First-principles data

Calculations on CoCuAl2 in P4/mmm with OFR2 yield an atomic volume of 12 A^3/atom. Calculations on CaRuO4 in I41/a (-0.5% biaxial strain in the (001) plane) with DFT-PBEsol yield an atomic volume of 13 A^3/atom. With DFT-PBEsol, we obtain for Hf₂N₂O in I4/mmm an atomic volume of 17 A^3/atom. With DFT-r2SCAN, we obtain for ScRhCuSi₂ in I4̄m2 an atomic volume of 15 A^3/atom. With DFT-HSE06, we obtain for Ta₃W₂Ru in Cmm2 an atomic volume of 16 A^3/atom. With DFT-HSE06, we obtain for HfZrCN in I41md an atomic volume of 12 A^3/atom. With MACE-MPA-0 (machine-learned potential), we obtain for IrPdCuAl in F4̄3m (+1% uniaxial strain along [110]) an atomic volume of 14 A^3/atom. Calculations on AuIn₂ in Fm3̄m (+0.5% biaxial strain in the (110) plane) with MACE-MPA-0 (machine-learned potential) yield an atomic volume of 25 A^3/atom. In experiments on unstrained AuIn2 (Fm-3m), the volume is 22.91 Å³/atom (diffraction). With DFT (LDA), we obtain for 2H-WS2 in P63/mmc (at 4 GPa) an atomic volume of 16 A^3/atom. When WS2 (P63/mmc) at ambient pressure is measured, the volume is 17.68 Å³/atom (diffraction). With DFT-PBEsol, we obtain for wurtzite ZnSe in P63mc an atomic volume of 22 A^3/atom. As measured, ZnSe (P63mc) has a volume of 22.39 Å³/atom (diffraction). With DFT (LDA), we obtain for CaBi₂O₆ in P3̄1m an atomic volume of 14 A^3/atom. With DFT-PBEsol, we obtain for Hg₃Se₂Cl₂ in I2₁3 an atomic volume of 27 A^3/atom. Measurements on Hg3Se2Cl2 (I213) find a volume of 26.56 Å³/atom (diffraction). With HSE06+D3, we obtain for C₂HgN₂Te₂ in P2₁/c an atomic volume of 27 A^3/atom. With DFT-PBEsol, we obtain for HfTiVN₃ in P3m1 (-1.6% biaxial strain in the (0001) plane) an atomic volume of 10 A^3/atom. Calculations on ordered Pd₄Sn₀.₅Ge₀.₅ in C2/m with WC yield an atomic volume of 17 A^3/atom. Calculations on LuCuSi in P6₃mc (+2% biaxial strain in the (0001) plane) with DFT-r2SCAN yield an atomic volume of 17 A^3/atom. Experiment gives unstrained LuCuSi (P63/mmc) a volume of 17.33 Å³/atom (diffraction).